With DFT-PBEsol, we obtain for P2PbRu (space group No. 160) (at 4 GPa) a lattice constant a of 3.820 Å, a lattice constant c of 20.00 Å, a density of 7.300 g/cm³ and a mean distance to the nearest neighbour of 2.318 Å.

Calculations on cubic Cl3CsPb (space group No. 221) (-1.6% biaxial strain in the (111) plane) with DFT-PBEsol yield a lattice constant a of 5.597 Å, a density of 4.233 g/cm³, a mean distance to the nearest neighbour of 3.020 Å, a shortest distance from Cl to its first shell of neighbours of 2.798 Å, a longest distance from Cl to its first shell of neighbours of 2.798 Å and a strain normal to the (111) plane of 2.276 %. Experiment gives unstrained Cl3CsPb (Pm-3m) a = 5.605 Å (diffraction). Experiment gives unstrained Cl3CsPb (cubic perovskite, Pm-3m) a density of 4.168 g/cm³ (323 K, X-ray density).

Calculations on TiNbCo4 (space group F-43m) (+1.2% biaxial strain in the (111) plane) with DFT-PBEsol yield a lattice constant a of 6.645 Å, a density of 8.527 g/cm³, a mean distance to the nearest neighbour of 2.457 Å, a shortest distance from Nb to its first shell of neighbours of 2.733 Å, a longest distance from Nb to its first shell of neighbours of 2.886 Å and a strain normal to the (111) plane of -0.760 %.

Calculations on Ge2Sc2Te5 (space group No. 164) (+3% uniaxial strain along [1-100]) with rVV10 yield a lattice constant a of 4.324 Å, a lattice constant c of 17.10 Å, a density of 5.333 g/cm³, a mean distance to the nearest neighbour of 2.962 Å, a shortest distance from Ge to its first shell of neighbours of 3.018 Å and a longest distance from Ge to its first shell of neighbours of 3.072 Å.

Calculations on Os2Si3 (space group Pbcn) (-1.5% biaxial strain in the (001) plane) with DFT-PBEsol yield a lattice constant a of 10.98 Å, a lattice constant b of 8.836 Å, a lattice constant c of 5.649 Å, a density of 11.26 g/cm³, a mean distance to the nearest neighbour of 2.351 Å and a shortest distance from Os to its first shell of neighbours of 2.317 Å. Experimentally, Os2Si3 (Pbcn) has a = 11.094, b = 8.927, c = 5.551 Å (diffraction, on the paper's own axes). Experimentally, unstrained Os2Si3 (orthorhombic Ru2Ge3 type, Pbcn) has a density of 11.15 g/cm³ (X-ray density).

With PBE+D3(BJ), we obtain for WMoS4 (space group P-6m2) (-2% uniaxial strain along [1-100]) a lattice constant a of 3.107 Å, a lattice constant c of 12.13 Å, a density of 6.598 g/cm³, a mean distance to the nearest neighbour of 2.388 Å, a shortest distance from W to its first shell of neighbours of 2.392 Å and a longest distance from W to its first shell of neighbours of 2.407 Å.

With DFT-PBE, we obtain for NbTi3O8 (space group C222) a lattice constant a of 5.464 Å, a lattice constant b of 9.736 Å, a lattice constant c of 5.466 Å, a density of 4.163 g/cm³, a mean distance to the nearest neighbour of 1.970 Å and a shortest distance from Ti to its first shell of neighbours of 1.948 Å.

Calculations on GaIn5N6 (space group No. 25) with DFT-PBE yield a lattice constant a of 3.503 Å, a lattice constant b of 10.56 Å, a lattice constant c of 4.964 Å, a density of 6.582 g/cm³, a mean distance to the nearest neighbour of 2.112 Å and a shortest distance from N to its first shell of neighbours of 1.981 Å.

Calculations on Ga2NP (space group No. 156) with DFT-PBE yield a lattice constant a of 3.552 Å, a lattice constant c of 5.898 Å, a density of 4.752 g/cm³, a mean distance to the nearest neighbour of 2.089 Å, a shortest distance from Ga to its first shell of neighbours of 1.978 Å and a longest distance from Ga to its first shell of neighbours of 2.379 Å.

With DFT-PBEsol, we obtain for CGeSn2 (space group No. 186) a lattice constant a of 3.898 Å, a lattice constant c of 13.25 Å, a density of 6.136 g/cm³, a mean distance to the nearest neighbour of 2.315 Å, a shortest distance from C to its first shell of neighbours of 2.196 Å and a longest distance from C to its first shell of neighbours of 2.331 Å.

Calculations on GeSc2SeTe3 (space group Imm2) (+1.6% uniaxial strain along [010]) with DFT-r2SCAN yield a lattice constant a of 5.763 Å, a lattice constant b of 5.911 Å, a lattice constant c of 11.70 Å, a density of 5.200 g/cm³ and a mean distance to the nearest neighbour of 2.785 Å.

With rev-vdW-DF2, we obtain for orthorhombic ITl a lattice constant a of 4.595 Å, a lattice constant b of 12.94 Å, a lattice constant c of 5.244 Å, a density of 7.061 g/cm³ and a mean distance to the nearest neighbour of 3.341 Å. Experimentally, it has a = 4.582, b = 12.92, c = 5.251 Å (diffraction, on the paper's own axes) and a density of 7.1 g/cm³ (yellow rhombic).

Calculations on BaO6SrTi2 (space group No. 44) with DFT-PBEsol yield a lattice constant a of 5.589 Å, a lattice constant b of 7.854 Å, a lattice constant c of 5.603 Å, a density of 5.626 g/cm³, a mean distance to the nearest neighbour of 2.063 Å and a shortest distance from Ti to its first shell of neighbours of 1.881 Å.

With DFT-PBEsol, we obtain for AgIr8La3 (space group No. 160) (-0.75% biaxial strain in the (0001) plane) a lattice constant a of 5.318 Å, a lattice constant c of 26.54 Å, a density of 15.81 g/cm³, a mean distance to the nearest neighbour of 2.763 Å, a shortest distance from La to its first shell of neighbours of 3.055 Å and a longest distance from La to its first shell of neighbours of 3.746 Å.

Calculations on MgN2Sn (space group No. 160) (+3% biaxial strain in the (11-20) plane) with DFT-PBEsol yield a lattice constant a of 3.468 Å, a lattice constant c of 17.32 Å, a density of 4.838 g/cm³, a mean distance to the nearest neighbour of 2.063 Å, a shortest distance from Mg to its first shell of neighbours of 2.082 Å and a longest distance from Mg to its first shell of neighbours of 2.224 Å.

Calculations on Pr10Mn3Sb3 (space group P-62m) with DFT-PBE yield a lattice constant a of 9.224 Å and a lattice constant c of 6.688 Å.

With DFT-PBEsol, we obtain for MoNiP2 (space group No. 164) (+1.6% biaxial strain in the (0001) plane) a lattice constant a of 3.363 Å, a lattice constant c of 5.464 Å, a density of 6.723 g/cm³, a mean distance to the nearest neighbour of 2.327 Å, a shortest distance from Ni to its first shell of neighbours of 2.275 Å and a longest distance from Ni to its first shell of neighbours of 2.275 Å.

With PBE+U, we obtain for MnO6RuSr2 (space group No. 87) a lattice constant a of 5.450 Å and a lattice constant c of 8.376 Å.

Calculations on Al2Ga3InP6 (space group No. 115) with DFT-PBEsol yield a lattice constant a of 3.901 Å, a lattice constant c of 16.60 Å, a density of 3.706 g/cm³ and a mean distance to the nearest neighbour of 2.379 Å.

Calculations on HfSSe (space group No. 6) (-0.5% biaxial strain in the (001) plane) with PBE+D3(BJ) yield a lattice constant a of 6.293 Å, a lattice constant b of 3.641 Å, a lattice constant c of 11.91 Å, a density of 7.049 g/cm³, a mean distance to the nearest neighbour of 2.572 Å and a shortest distance from Se to its first shell of neighbours of 2.645 Å.

With DFT-PBEsol, we obtain for Al3C4HfTa (space group No. 187) (-0.8% uniaxial strain along [1-100]) a lattice constant a of 3.274 Å, a lattice constant c of 21.71 Å, a density of 8.002 g/cm³, a mean distance to the nearest neighbour of 2.062 Å, a shortest distance from Ta to its first shell of neighbours of 2.218 Å and a longest distance from Ta to its first shell of neighbours of 2.409 Å.

With DFT-PBE, we obtain for Ge3S4Sn (space group No. 65) a lattice constant a of 7.839 Å, a lattice constant b of 11.07 Å, a lattice constant c of 3.913 Å, a density of 4.548 g/cm³ and a mean distance to the nearest neighbour of 2.734 Å.

With PBE+D3(BJ), we obtain for Ga3Se2Te (space group No. 8) (-1.2% biaxial strain in the (001) plane) a lattice constant a of 16.09 Å, a lattice constant b of 3.841 Å, a lattice constant c of 12.16 Å, a density of 5.304 g/cm³, a mean distance to the nearest neighbour of 2.484 Å and a shortest distance from Ga to its first shell of neighbours of 2.430 Å.

Calculations on C2CoMnO6 (space group No. 148) (-0.75% biaxial strain in the (0001) plane) with DFT-PBE yield a lattice constant a of 4.709 Å, a lattice constant c of 15.51 Å, a density of 3.911 g/cm³, a mean distance to the nearest neighbour of 1.470 Å, a shortest distance from O to its first shell of neighbours of 1.299 Å and a longest distance from O to its first shell of neighbours of 1.299 Å.

With DFT-PBEsol, we obtain for MgAl2O4 spinel (space group Fd-3m) a lattice constant a of 8.106 Å, a density of 3.549 g/cm³, a mean distance to the nearest neighbour of 1.926 Å, a shortest distance from Al to its first shell of neighbours of 1.923 Å and a longest distance from Al to its first shell of neighbours of 1.923 Å. When MgAl2O4 (Fd-3m) is measured, a = 8.08 Å and the density is 3.55 g/cm³ (spinel, given as specific gravity).

With DFT-PBEsol, we obtain for AsNi2P (space group No. 38) (-1% biaxial strain in the (001) plane) a lattice constant a of 4.859 Å, a lattice constant b of 3.460 Å, a lattice constant c of 18.42 Å, a density of 7.184 g/cm³, a mean distance to the nearest neighbour of 2.317 Å and a shortest distance from P to its first shell of neighbours of 2.264 Å.

With DFT-PBE, we obtain for TaNb5N6 (space group P-6m2) a lattice constant a of 2.981 Å, a lattice constant c of 16.72 Å, a density of 9.416 g/cm³ and a mean distance to the nearest neighbour of 2.212 Å.

With DFT-PBEsol, we obtain for Zn4S3Se (space group P3m1) a lattice constant a of 3.835 Å, a lattice constant c of 12.57 Å, a density of 4.531 g/cm³, a mean distance to the nearest neighbour of 2.332 Å, a shortest distance from Zn to its first shell of neighbours of 2.311 Å and a longest distance from Zn to its first shell of neighbours of 2.443 Å.

Calculations on NaH2AlCO5 (space group Imma) (+1% uniaxial strain along [001]) with DFT-PBEsol yield a lattice constant a of 5.589 Å, a lattice constant b of 6.698 Å, a lattice constant c of 10.37 Å, a density of 2.463 g/cm³, a mean distance to the nearest neighbour of 1.343 Å and a shortest distance from Na to its first shell of neighbours of 2.379 Å. As measured, NaH2AlCO5 (Imma) has a = 5.585, b = 6.759, c = 10.425 Å (diffraction, on the paper's own axes). As measured, unstrained NaH2AlCO5 (dawsonite, Imma) has a density of 2.436 g/cm³ (single crystal, measured density).

With DFT (LDA), we obtain for Al6Cu2Rh (space group No. 139) (at 3 GPa) a lattice constant a of 4.008 Å, a lattice constant c of 17.08 Å, a density of 4.744 g/cm³ and a mean distance to the nearest neighbour of 2.452 Å.

With DFT-PBEsol, we obtain for PdPtSe2Te2 (space group No. 6) (-1.2% uniaxial strain along [010]) a lattice constant a of 4.931 Å, a lattice constant b of 3.862 Å, a lattice constant c of 6.795 Å, a density of 9.172 g/cm³, a mean distance to the nearest neighbour of 2.586 Å and a shortest distance from Pd to its first shell of neighbours of 2.562 Å.

Calculations on InGaAs2 (space group P3m1) with DFT-r2SCAN yield a lattice constant a of 4.151 Å, a lattice constant c of 6.864 Å, a density of 5.421 g/cm³, a mean distance to the nearest neighbour of 2.506 Å, a shortest distance from In to its first shell of neighbours of 2.591 Å and a longest distance from In to its first shell of neighbours of 2.647 Å.